DFT results

## GaAl2P3 (Cm)
PET-OMat-S+D3(BJ) (machine-learned potential) results
relative energy E_rel (reference: Imm2 ordering): -0.294 meV atom⁻¹

## α-quartz germania
PBEsol results
static relative permittivity: 6.4
experimental value: GeO2 (P42/mnm): static permittivity 14.5 (single crystal, in the basal plane, infrared reflectance)

## Al₂TeS (R3̄m)
r²SCAN results
density of states N(E) averaged over approximately E_F ± 0.2 eV: 0.450 states/eV per atom
average Fermi velocity: 7.397 10⁵ m/s

## rock-salt magnesium sulphide
GW (G0W0@PBE) results
calculated band-gap energy: 4.30 eV

## Ga₇SbAs₈ (Pm)
PBEsol results
average volume per atom: 23.8 Å^3/atom

## HfMoO4 (P21/c)
SevenNet-0 (machine-learned potential) results
VRH shear modulus G: 62.25 GPa
VRH Young's modulus: 167.3 GPa
isotropic Poisson ratio (VRH): 0.344
longitudinal wave velocity of the polycrystalline aggregate: 5.922 km/s
transverse elastic wave velocity in the polycrystal: 2.886 km/s
Debye temperature (elastic): 415.6 K

## vacancy-ordered double perovskite cesium hexachlorotellurate, uniaxially strained by -2.4% along [110]
PBE results
strain energy E_s: 1.415 meV atom⁻¹
uniaxial stress σ (positive in tension): -0.352 GPa

## NiCuRb₄F₈ (I4/mcm)
PBE+U results
unit-cell parameter a: 5.977 angstrom
cell parameter along the c axis: 27.43 angstrom

## AlN (aluminum nitride) (F4̄3m)
r2SCAN+D4 results
calculated band-gap energy: 3.94 eV
experimental value: band gap 5.34 eV (zincblende)

## Zn₅Mg₃Te₈ (Pm)
MACE-MPA-0 (machine-learned potential) results
average volume per atom: 31.7 Å^3/atom

## HfZrO₄ (HZO) (Pc), (100) plane strained biaxially by +2%
r²SCAN results
m_h* (harmonic average over directions): 1.520 m₀

## Ti₂GeSi₃ (C2)
LDA results
density of states N(E) averaged over approximately E_F ± 0.2 eV: 0.382 states/eV per atom

## Al₃NPAs (P3m1), uniaxially strained by -1.2% along [0001]
LDA results
strain energy E_s: 1.551 meV atom⁻¹
uniaxial stress σ (positive in tension): -2.378 GPa

## Ti4CN3 (C2/m), +2% biaxial strain in the (010) plane
MACE-MPA-0 (machine-learned potential) results
average volume per atom: 9.9 Å^3/atom

## VCl3 (R-3)
PBE+D3(BJ) results
unit-cell parameter a: 5.933 angstrom
cell parameter along the c axis: 17.27 angstrom
density: 2.976 g/cc
average distance from each atom to its closest neighbor: 2.367 angstrom
shortest V–neighbor distance in the first coordination shell: 2.367 angstrom
maximum distance from V to its first-shell neighbors: 2.369 angstrom
experimental value: a = 6.045, c = 17.45 Å (hexagonal, 298 K), density 2.87 g/cm³ (X-ray density)

## Ti₂ZrHfBa₄O₁₂ (Amm2)
HSE06 results
calculated band-gap energy: 3.90 eV

## SnAg₆Ge (Pmm2)
PET-OMAD-S (machine-learned potential) results
ΔE_f: 0.01 eV/atom

## W₄Se₅Te₃ (P3m1)
PET-MAD-S 1.6+D3(BJ) (machine-learned potential) results
ΔE_f: -0.39 eV/atom

## tetragonal perovskite NbSrO₃ (I4/mcm)
PBEsol results
average volume per atom: 12.9 Å^3/atom
experimental value: NbSrO3 (Pnma): volume 13.07 Å³/atom (diffraction)

## AlGaIn₂S₆ (P6̄m2)
SevenNet-0 (machine-learned potential) results
single-crystal elastic constant C44: 30.45 GPa
isotropic Poisson ratio (VRH): 0.375
longitudinal wave velocity of the polycrystalline aggregate: 4.948 km/s
transverse elastic wave velocity in the polycrystal: 2.216 km/s
Debye temperature (elastic): 267.3 K

## AlYScN₃ (P3m1)
MACE-MPA-0+D3(BJ) (machine-learned potential) results
average volume per atom: 11.2 Å^3/atom

## InSc₂N₃ (P4/mmm), uniaxially strained by +4.5% along [001]
PBEsol results
average volume per atom: 11.9 Å^3/atom

## BaCaCu2O4 (Amm2), at 8 GPa
PBE results
maximum distance from Ca to its first-shell neighbors: 2.648 angstrom
volumetric change: -8.275 %

## TaNb3AsP3 (Cm), +3% biaxial strain in the (001) plane
vdW-DF results
calculated band-gap energy: 0.00 eV

## AlCo₂Ta (P4/mmm), FM
PBEsol results
average volume per atom: 12.8 Å^3/atom

## 4H-silicon carbide, initialized in the P63mc phase
PET-OMat-S (machine-learned potential) results
relative total energy (P3m1 phase taken as zero): 1.53 meV atom⁻¹

## NiLiSi₂ (Cmcm)
LDA results
density of states N(E) averaged over approximately E_F ± 0.2 eV: 0.347 states/eV per atom

## InPbS (R-3m), at 1 GPa
rev-vdW-DF2 results
volumetric change: -3.033 %

## AlInCdO₄ (R3m)
LDA results
Debye temperature (elastic): 353.6 K

## Mo6IrPt (Pm-3)
PBEsol results
average volume per atom: 15.2 Å^3/atom

## Li₂HCl (R3̄m)
PBE0@PBE results
calculated minimum vertical band gap: 5.797 eV

## LaTaO₄ (lanthanum tantalate) (Cmc2₁), (001) plane strained biaxially by -3.6%
PBE results
remark: doubtful
CBM effective mass: 2.36 m₀